First-principles data

LAK gives fcc copper a bulk elastic modulus of 142 GPa. Experimentally, it has a bulk modulus of 140 GPa (293 K, soft).

MEAM (force field) predicts that CoCrMn2 [Pmm2, #25] has a bulk elastic modulus of 164 GPa.

r2SCAN gives half-Heusler BiNiSc a bulk elastic modulus of 98 GPa.

EAM (force field) predicts that Fe3Co2Pt [P-3m1] has a bulk elastic modulus of 229 GPa.

LDA predicts that CPbY3 [Pm-3m, #221] has a bulk elastic modulus of 91 GPa.

MACE-MPA-0 (machine-learned potential) gives As2BNi6 [P-62m, #189] a bulk elastic modulus of 180 GPa.

PBEsol gives niobium monocarbide [P-6m2, #187] a bulk elastic modulus of 287 GPa. Experimentally, NbC (Fm-3m) has a bulk modulus of 296 GPa.

LDA predicts that Cd2Ge [Fm-3m, #225] has a bulk elastic modulus of 64 GPa.

PET-OMat-S (machine-learned potential) predicts that Nb3O8Ta [Cmmm, #65] has a bulk elastic modulus of 236 GPa.

GFN1-xTB (tight binding) predicts that HfSi4C5 [P3m1] has a bulk elastic modulus of 171 GPa.

MACE-MPA-0 (machine-learned potential) gives AlC2GaTi6 [P4/mmm, #123] a bulk elastic modulus of 159 GPa.

PET-OMat-S (machine-learned potential) predicts that half-Heusler MgCuSb [F-43m] has a bulk elastic modulus of 67 GPa.

PBEsol predicts that zinc-blende GeSn has a bulk elastic modulus of 52 GPa.

SevenNet-l3i5 (machine-learned potential) gives Ba2O6SbSc [P4/mmm, #123] a bulk elastic modulus of 122 GPa.

WC predicts that scandium aluminate [R-3, #148] has a bulk elastic modulus of 208 GPa. When ScAlO3 (orthorhombic perovskite, Pnma) is measured, the bulk modulus is 218 GPa (298 K).

PET-OMat-S (machine-learned potential) gives Mn2PdPtNi4 [Pmm2] a bulk elastic modulus of 159 GPa.

PBE+D3(BJ) gives Al4S2SeTe [P3m1, #156] a bulk elastic modulus of 32 GPa.

PET-OMat-S (machine-learned potential) predicts that HfVS4 [Pc] has a bulk elastic modulus of 89 GPa.

PBEsol predicts that LiLaCdAs2 [Pmmm] (on the lattice of LiLaCdP2) has a bulk elastic modulus of 98 GPa.

PET-OMat-S (machine-learned potential) predicts that HgS6Zn5 [Pm, #6] has a bulk elastic modulus of 65 GPa.

MACE-MPA-0+D3(BJ) (machine-learned potential) gives Lu2NbO8Ta [P2, #3] a bulk elastic modulus of 153 GPa.

PET-OMat-S (machine-learned potential) gives rock-salt zirconium mononitride [Fm-3m, #225] a bulk elastic modulus of 239 GPa. Measurements on ZrN (Fm-3m) find a bulk modulus of 248 GPa.

MACE-MPA-0 (machine-learned potential) predicts that CuInO4Sc2 [P-6m2, #187] has a bulk elastic modulus of 132 GPa.

EAM (force field) gives CuNi3 [Pm-3m] a bulk elastic modulus of 168 GPa.

MACE-MPA-0 (machine-learned potential) predicts that TiSiGeNbO8 [I-4m2] has a bulk elastic modulus of 191 GPa.

PET-MAD-S 1.6 (machine-learned potential) predicts that ZrPtGe [F-43m] has a bulk elastic modulus of 143 GPa.

SevenNet-0 (machine-learned potential) gives C4GeSi4Sn [R3m, #160] a bulk elastic modulus of 147 GPa.

MACE-MPA-0 (machine-learned potential) predicts that FeMnNi5Pt [Pmmm, #47] has a bulk elastic modulus of 202 GPa.

SCAN gives calcium chloride [Fm-3m, #225] a bulk elastic modulus of 43 GPa.

LDA predicts that bcc iron [Im-3m, #229] has a bulk elastic modulus of 254 GPa. Experimentally, it has a bulk modulus of 168.3 GPa (isothermal).

PET-OMAD-S (machine-learned potential) gives Ge3Si2Sn [Cc, #9] a bulk elastic modulus of 66 GPa.

SevenNet-0 (machine-learned potential) gives BAl5As6 [Pmm2] a bulk elastic modulus of 71 GPa.